Formula & Space group & System & measured & Functional & Remark & Result \\
\hline
Na2Li & P-3m1, No. 164 & - & - & WC & - & average volume per atom 31.7 Å³ per atom \\
WIrO6 & P4/mmm, No. 123 & - & - & DFT-PBE & - & density of states N(E) averaged over approximately EF ± 0.4 eV 0.425 states/eV per atom \\
GaAl2AsSb2 & P1, No. 1 & neutral Al self-interstitial (Al_i), 24-atom cell, from the pure elements & - & PBE+D4 & doubtful: it includes the strain energy of another functional's geometry & defect formation enthalpy ΔHf 1.44 eV \\
LiPbOI & C2/m, No. 12 & - & - & DFT-PBE & - & theoretical E_gap 2.42 eV \\
Ru2PtNi(1 1 0) slab & Pmmm, No. 47 & 8.7 Å film & - & optB88-vdW & - & theoretical E_gap 0.00 eV \\
BNbO4(1 1 0) slab & I41/amd, No. 141 & 4.4 Å film & - & SevenNet-l3i5 (machine-learned potential) & - & surface energy σ 1.27 J/m² \\
gallium phosphide (GaP) & - & slab model of the (11-20) surface, about 8 Å thick & - & DFT-PBE & - & lattice parameter along the a axis 6.394 Å; b-axis lattice constant 6.720 Å; mean nearest-neighbor separation 2.343 Å; z_max − z_min of the atomic positions 6.189 Å \\
Cs3P2Br4Cl5 & P1 & - & - & SevenNet-0 (machine-learned potential) & - & formation energy from the elements -1.21 eV/atom \\
Cu2AgTaS2Te2 & P2 & - & - & PET-OMat-S (machine-learned potential) & - & formation energy from the elements -0.44 eV/atom \\
ordered WSe1.5S0.5 & Cm, No. 8 & isolated sheet, 1 layer & - & HSE06@PBE & - & theoretical Eg^dir 2.119 eV \\
MgZn3Sn2Ge2N8 & P1, No. 1 & - & - & PET-OMat-S (machine-learned potential) & - & formation energy from the elements -0.21 eV/atom \\
antiperovskite Li3OBr & Pm-3m & - & - & HSE06@PBE & - & theoretical largest energy gap near the Fermi level 5.996 eV; theoretical occupied-unoccupied gap 5.996 eV \\
V3Co2NiSi3 & P3m1, No. 156 & Pd replacing Ni (Pd_Ni), 1 in 4 & - & DFT-PBE & - & density of states N(E) averaged over approximately EF ± 0.4 eV 0.539 states/eV per atom; near-EF spin polarization 15.15 %; total spin moment ms of the cell 3.499 μB; maximum atom-resolved spin moment 0.529 μB \\
ZnPtF6 & R-3, No. 148 & Sb replacing Zn (SbZn), 1 in 4 & - & DFT-PBEsol & doubtful & theoretical largest energy gap near the Fermi level 1.335 eV \\
3R-MoSSe & R3m & sheet, 1 layer & - & DFT (LDA) & doubtful & electron affinity 4.42 eV \\
tantalum nitride (TaN) & P63/mmc, No. 194 & - & - & DFT (LDA) & - & density of states N(E) averaged over approximately EF ± 0.2 eV 0.262 states/eV per atom; mean magnitude of the group velocity on the Fermi surface 4.781 10⁵ m/s \\
PdP2 & C2/c & - & - & DFT-PBEsol & doubtful: it includes the strain energy of another functional's geometry & formation energy from the elements -0.48 eV/atom \\
antimony telluride (Sb2Te3) & R-3m, No. 166 & isolated sheet, 2 layers & - & DFT (LDA) & - & conduction-band effective mass 0.08 m0 \\
ordered Mg0.5Zn0.5O & R3m, No. 160 & La replacing Mg (LaMg) (site 1 of 2), 1 in 8 & - & DFT-PBEsol & - & lattice parameter along the a axis 3.291 Å; unit-cell parameter c 31.90 Å; mean dopant–neighbour distance over the 4 closest atoms 2.237 Å; relative change in volume per atom 4.991 % \\
ordered Sc0.5In0.5N(0 1 0) slab & C2/m, No. 12 & 4.9 Å film & - & DFT-PBEsol & - & mean nearest-neighbor separation 2.184 Å; separation of the film's two opposite outermost atomic planes 3.331 Å; minimum nearest-neighbour distance 2.042 Å \\
InGa5N6 & P3m1, No. 156 & As replacing N (AsN) (site 1 of 6), 1 in 18 & - & WC & doubtful: it includes the strain energy of another functional's geometry & energy of substitution 2.76 eV \\
bismuth-I(0001) slab & - & 11.6 Å film & - & DFT-PBEsol & - & mean nearest-neighbor separation 3.067 Å; separation of the film's two opposite outermost atomic planes 9.472 Å; minimum nearest-neighbour distance 3.065 Å \\
ordered Si0.25Ge0.75O2 & P-4m2, No. 115 & - & - & HSE06@PBE & - & theoretical E_gap 5.44 eV \\
MnFePdSi & - & (110) film, about 8 Å thick & - & DFT-PBEsol & - & vacuum work function 4.76 eV \\
InGaO3 & R32, No. 155 & - & InGaO3 (P63/mmc): volume 11.42 Å³/atom (diffraction) & SevenNet-l3i5 (machine-learned potential) & - & average volume per atom 11.6 Å³ per atom \\
Al2GeI2 & - & P replacing Ge (PGe) in a sheet, 1 in 7 & - & DFT (LDA) & - & vacuum work function 4.73 eV \\
tantalum disilicide (TaSi2) & I4/mmm, No. 139 & (0 0 1) facet, 4.1 Å film & - & revPBE & doubtful: it includes the strain energy of another functional's geometry & surface energy σ 1.95 J/m² \\
BaSn5 & - & slab model of the (11-20) surface, about 8 Å thick, with Pb for the outermost Sn & - & DFT (LDA) & - & vacuum work function 3.89 eV \\
PdNiSi2(1 0 0) slab & Pmn21, No. 31 & 6.8 Å film & - & DFT (r2SCAN) & - & surface energy σ 1.64 J/m² \\
InGaB6N4P4 & Cm, No. 8 & - & - & DFT (r2SCAN) & - & theoretical E_gap 0.00 eV \\
Ga5N2SbAs2 & P1, No. 1 & - & - & MACE-MPA-0 (machine-learned potential) & - & bulk modulus B 60 GPa \\
ZrO2 & P42/nmc & P substituting for O, 1 in 16 & undoped ZrO2 (tetragonal, P42/nmc): band gap 5.8 eV & HSE06@PBE & doubtful & theoretical largest energy gap near the Fermi level 1.399 eV \\